Au2HgSiSe4 (I-42m) by PBEsol -> computed band gap 0.0 eV
WMoSiGe3 (Amm2) by HSE06 -> computed band gap 0.0 eV
SO2 (Aea2) by HISS+SOC -> computed band gap 4.9 eV
Zr6CN5 (R32) by HSE06 -> computed band gap 0.0 eV
GaBr2I (C2/m), at 1 GPa by r2SCAN+D3(BJ) -> computed band gap 3.1 eV
YAu2 (I4/mmm) by optB88-vdW -> computed band gap 0.0 eV
hexagonal CdTe, at 4 GPa by GLLB-SC -> computed band gap 1.7 eV [experiment: CdTe (P63mc): band gap = 1.47 eV (film, UV-Vis absorption)]
CdZn4S3Te2 (R3m), at 4 GPa by PBEsol -> computed band gap 0.4 eV
Ga4CO4 (I-4), +1.5% uniaxial strain along [110], other dimensions held by LDA -> computed band gap 2.1 eV
ordered Ba0.75Ca0.25Se (Pm-3m) by OFR2 -> computed band gap 2.1 eV
ordered Sn0.5Si0.5Pb (R3m) by HSE06 -> computed band gap 0.0 eV
ordered Mg0.5Cd0.5Cu (Fm-3m) by HSE06 -> computed band gap 0.0 eV
ordered Cd0.8Mg0.2Se (I-4m2), on the lattice of Cd4MgS5 by HSE06 -> computed band gap 2.2 eV
LiAgSe (Pmn2_1) by HSE06 -> computed band gap 1.5 eV
In2ZnSiN4 (Pm) by HSE06 -> computed band gap 1.5 eV
ZnGa2SiAs3P (Cm) by HSE06 -> computed band gap 1.8 eV